Simulation summary

With PET-OMAD-S (machine-learned potential), we obtain for the P_S defect in ordered SnS0.5Te0.5 (R-3m, #166) (1 out of 7) a substitution energy E_sub of 0.9 eV.
Calculations on the Sc_Mo defect in TiMoTe4 (P-6m2, #187) (1 out of 4) with PBEsol yield a mean density of states in a window of roughly ±0.4 eV centred on EF of 0.719 states/eV per atom.
Calculations on the (001) face of rutile germanium(IV) oxide (P42/mnm, #136) (d_slab = 5.8 Å) with HSE06@PBE yield a valence band maximum below the vacuum level of 9.5 eV.
With PBE, we obtain for In5PAs2Sb2 (R3m) an atomic volume of 32 Å3/atom.
Calculations on Na2Zn2SiSe (P4mm) with HSE06@PBE yield a calculated energy gap of 0.9 eV.
Calculations on the (100) face of CaMgH4 (P21/m, #11) (d_slab = 11.5 Å) with PBE+D4 (remark: doubtful: it includes the strain energy of another functional's geometry) yield a γ_surf of 0.8 J/m².
With r2SCAN, we obtain for Nb substituting for Ta in a sheet of TaIrTe4 (25% Nb) an out-of-plane distance between the outermost atoms of 4.001 angstrom, an average distance from the impurity site to the 8 nearest atoms of 2.892 angstrom and a relative change in area per atom of -0.047 %.
Calculations on the (100) face of RbAuS (Cmcm, #63) (d_slab = 16.5 Å) with PBEsol yield a mean nearest-neighbour distance of 2.637 angstrom, a geometric slab thickness excluding atomic radii of 13.22 angstrom and a separation of the closest pair of atoms of 2.302 angstrom.
Calculations on MnTiO3 (R3c) with PBEsol yield a highest spin moment of any atom of 4.153 μ_B. When it is measured, the ordered moment is 3.9 μB (for Mn, 2 K, neutron diffraction).
Calculations on the F_i× defect in calcium difluoride (Fm-3m, #225) (supercell size: 24 atoms) with PBE+rVV10L yield a net spin magnetization integrated over the cell of 1 μ_B and a highest spin moment of any atom of 0.417 μ_B.
Calculations on the (110) face of ytterbium(II) hydride (Pnma, #62) (d_slab = 5.9 Å) with PBEsol (remark: 4f levels left out) yield a valence band maximum below the vacuum level of 4.4 eV.
With PBE, we obtain for the (110) face of gallium monoarsenide (d_slab = 8.1 Å) an electron affinity χ of 3.9 eV. In experiments on it, the electron affinity is 4.07 eV (single crystal, (110) face, photoelectric threshold minus gap).
Calculations on the (001) face of beta-stannous telluride (d_slab = 9.4 Å) with HSEsol yield a calculated energy gap of 0.5 eV. Measurements on bulk SnTe (Fm-3m) find a band gap of 0.18 eV.
Calculations on the (110) face of ordered MnGa0.5Al0.5 (Pmmm, #47) (d_slab = 10.9 Å) with PBE yield an E_vac − EF of 4.5 eV.
Calculations on the (001) face of clinosafflorite (cobalt diarsenide) (d_slab = 8.0 Å) with PBE yield an E_vac − EF of 4.7 eV.
Calculations on the (11-20) face of TiCuSb (P63/mmc, #194) (d_slab = 9.0 Å) with PBEsol yield a γ_surf of 1.1 J/m².
Calculations on TaWN2 (P3m1, #156) with PBE yield an atomic volume of 13 Å3/atom.
Calculations on ordered SnS0.75Se1.25 (P1, #1) with PBE+D3 yield a calculated largest energy gap near the Fermi level of 0.585 eV and a calculated occupied-unoccupied gap of 0.585 eV.
With LAK, we obtain for the V_O× defect (site 1 of 4) in ordered LuTa0.5Nb0.5O4 (P2, #3) (supercell size: 24 atoms, reference: pure elements) (remark: doubtful: it includes the strain energy of another functional's geometry) a formation energy E_f of 6.3 eV.
With PBEsol, we obtain for the (11-20) surface of ZrTiNbN3 (P3m1) (6.2 Å film) a calculated energy gap of 0.0 eV.
With r2SCAN, we obtain for the (11-20) face of Na2PdC2 (P-3m1, #164) (d_slab = 6.7 Å) a mean nearest-neighbour distance of 1.895 angstrom, a geometric slab thickness excluding atomic radii of 4.589 angstrom and a separation of the closest pair of atoms of 1.264 angstrom.
With vdW-DF-cx, we obtain for the (10-10) face of gallium mononitride (d_slab = 11.2 Å) a valence band maximum below the vacuum level of 5.8 eV. Measurements on GaN (P63mc) find an ionisation energy of 7.5 eV (p-type; sum of electron affinity and band gap).
With PBEsol, we obtain for the (10-10) face of Ti3CN2 (P-3m1, #164) (d_slab = 7.8 Å) a mean nearest-neighbour distance of 1.972 angstrom, a geometric slab thickness excluding atomic radii of 6.550 angstrom and a separation of the closest pair of atoms of 1.887 angstrom.
With PBE, we obtain for R8 Ge (R-3) a mean density of states in a window of roughly ±0.4 eV centred on EF of 0.174 states/eV per atom.